With r²SCAN+D4, we obtain for F3Lu (Pm-3m) (under uniaxial strain of +2.4% in the [001] direction, other dimensions fixed) an energy relative to the unstrained cell of 6.488 meV/atom and a uniaxial stress, positive in tension of 5.007 GPa.
Calculations on Cu3PtRuTa (Cm) (Cm-ordered, unlike-pair fraction 42%) with MS-PBEl (remark: doubtful: it includes the strain energy of another functional's geometry) yield a formation energy of -0.08 eV/atom.
With TM, we obtain for RbCoO6Br (P312) (on the lattice of RbCoO6I) a net magnetic moment of 0.11 μB/atom.
With MS1, we obtain for Al5Co2Ni2Pt (Amm2) a net magnetic moment of 0.20 μB/atom.
With PBEsol, we obtain for Au4Mg2Y (I4/mmm) a volume of 18.9 Å³/atom.
Calculations on Cl (Cmce) (6 GPa) with vdW-DF-cx yield a mean electron effective mass of 4.40 m_e.
With PBEsol, we obtain for Ti3RuRh2 (P4/mmm) a formation energy of -0.74 eV/atom.
Calculations on Pt2PdMn3 (P3m1) with HSE06 (remark: not the ground state) yield a net magnetic moment of 2.29 μB/atom.
With r²SCAN, we obtain for anatase O2Ti (under uniaxial strain of -1% in the [100] direction) (remark: doubtful: two programs disagree under PBEsol) a reflectance at 589 nm of 20.18 % and an extinction coefficient at 193 nm of 1.043.
Calculations on alpha-PbO2-type O2Sn with PET-OMAD-S+D3(BJ) (machine-learned potential) yield a volume of 11.7 Å³/atom. As measured, O2Sn (P42/mnm) has a volume of 11.97 Å³/atom (diffraction).
Calculations on InO2Sb (R-3m) with r²SCAN yield a formation energy of -1.32 eV/atom.
Calculations on CaPb3 (Pm-3m) with PET-OMat-S (machine-learned potential) (remark: without LO-TO splitting) yield a highest zone-center phonon frequency of 142 cm-1.
Calculations on Ru5Au (P4/mmm) with PBEsol yield a density of states within about 0.2 eV of the Fermi level of 1.089 states/eV per atom, a shear modulus (Hill average) of 148.8 GPa, a Young's modulus (Hill average) of 381.8 GPa, an elastic constant C11 of 552.8 GPa, an elastic constant C12 of 123.0 GPa and an elastic constant C13 of 218.0 GPa.
With HSE06, we obtain for As4Te3 (R-3m) (-1.6% (0001) biaxial strain) (remark: doubtful) a density of states within about 0.2 eV of the Fermi level of 0.098 states/eV per atom.
Calculations on AlAu2GaSr (I-4m2) with PBEsol yield a lowest optical phonon at the zone centre (negative if imaginary) of 61.42 cm⁻¹.
Calculations on Ni2Si3V (I-42d) with LDA (remark: doubtful: it includes the strain energy of another functional's geometry) yield an energy relative to the P-4m2 order of 2.412 meV/atom.